DFT results

At the rigid-ion Morse (force field) level, the (100) surface plane of MgZnO₂ (No. 31) (t_film = 6.5 Å) shows a surface energy γ of 1.27 J/m2.
At the PBEsol level, Mo substituting for Zr in Zr2CN (R-3m) (1 in 14) shows an electronic density of states near the Fermi level (within about 0.4 eV) of 0.251 states/eV per atom.
According to GW (G0W0 from PBE), InGaAl₄P₆ (No. 21) has a computed E_g of 2.21 eV.
According to PET-OMat-S (machine-learned potential), α-Ge has an average volume per atom of 24.0 Å3/atom. In the lab, it shows a volume of 22.64 Å³/atom (298 K, diffraction).
At the LDA level, zinc-blende SiGe shows a bulk modulus B_0 of 83 GPa.
At the PBEsol level, YSiGeTaO8 (I-4) shows an average volume per atom of 10.2 Å3/atom.
According to PBE+D3(BJ), Ga₄TeSeS₂ (No. 156) has a lattice constant a of 3.774 Å and a lattice constant c of 15.84 Å.
At the PBEsol level, the (110) surface of TaNbC2 (P4/mmm) (8.9 Å film) shows an average nearest-neighbour interatomic distance of 2.127 Å, a z_max − z_min of the slab's atomic positions of 6.756 Å and a shortest nearest-neighbor distance of 2.039 Å.
At the HSE06 level, Sb substituting for Ge in Mg2Zn2SiGeS8 (C2/m) (1 in 4) (remark: doubtful) shows a net magnetic moment of the simulation cell (spin only) of 1 Bohr magnetons.
At the LAK level, the (010) surface of MgSn2O3 (P21/m) (8.0 Å film) shows a VBM depth below vacuum of 4.83 eV.
At the LDA level, the (101) surface plane of Bi₂O₂Se (No. 139) (t_film = 7.5 Å) (remark: doubtful: it includes the strain energy of another functional's geometry) shows a surface energy γ of 0.57 J/m2.
At the PBE+D3(BJ) level, H₈AsPF₂ (No. 8) shows a mean nearest-neighbour (NN) distance of phosphorus for a coordination number of 3 of 1.422 Å and a mean nearest-neighbour (NN) distance of arsenic for a coordination number of 3 of 1.519 Å.
At the vdW-DF level, the (110) surface of Ba2CaMoO6 (Fm-3m) (12.0 Å film) shows a VBM depth below vacuum of 4.80 eV.
According to PET-OMat-S (machine-learned potential), the (0001) surface plane of hcp Pb (No. 194) (t_film = 11.9 Å) has a surface energy γ of 0.23 J/m2. In experiments on Pb (Fm-3m), the mean surface energy is 0.56 J/m² (generally measured just below the melting point).
At the PBE level, hexagonal Ni₃Sn shows a lattice constant a of 5.312 Å, a lattice constant c of 4.258 Å, a D_calc of 9.407 g/cm3, an average nearest-neighbour interatomic distance of 2.571 Å and a shortest nearest-neighbor distance of 2.542 Å. Experiment gives it a = 5.309, c = 4.255 Å (Mg3Cd type (D0_19), low-temperature form, Sn-rich limit of homogeneity range).
At the PBE level, aluminum incorporated on the tin sublattice in Na₆Sn₂S₇ (No. 15) (1/4 substitution) shows a lattice constant a of 9.288 Å, a lattice parameter b of 10.80 Å, a lattice constant c of 15.37 Å, a ⟨d_NN⟩ (dopant site, 4-fold coordination) of 2.257 Å and a volume change per atom of -2.187 %.
At the PBE level, the (100) surface plane of NaYBi (No. 139) (t_film = 9.6 Å) shows a vacuum work function of 3.25 eV.
At the LAK level, the (100) surface plane of TiSiO₄ (No. 65) (t_film = 12.5 Å) shows a computed E_g of 1.80 eV.
According to optB88-vdW, the (112̄0) surface plane of MgZnS₂ (No. 160) (t_film = 3.9 Å) has an EA of 3.59 eV.
According to PBEsol, a thin (101̄0)-oriented layer of MoC (~8 Å thick) has a lattice constant a of 2.886 Å, a lattice parameter b of 5.675 Å, an average nearest-neighbour interatomic distance of 2.120 Å and a geometric thickness (center to center of the outermost atoms) of 6.135 Å.
At the PBE level, zinc incorporated on the nickel sublattice in MnCoPdNi (No. 47) (25% Zn-doped) shows a lattice constant a of 3.667 Å, a lattice parameter b of 3.707 Å, a lattice constant c of 3.793 Å, a ⟨d_NN⟩ (dopant site, 12-fold coordination) of 2.654 Å and a volume change per atom of 1.454 %.
According to PW91, the (010) surface plane of GeSiO₄ (No. 14) (t_film = 8.7 Å) has a VBM depth below vacuum of 8.37 eV.
According to PBEsol, the (001) surface plane of CoNiGeSi (No. 11) (t_film = 11.7 Å) has a surface energy γ of 1.92 J/m2.
At the rSCAN level, the (001) surface plane of HfSiO₄ (No. 14) (t_film = 10.0 Å) shows an EA of 2.38 eV.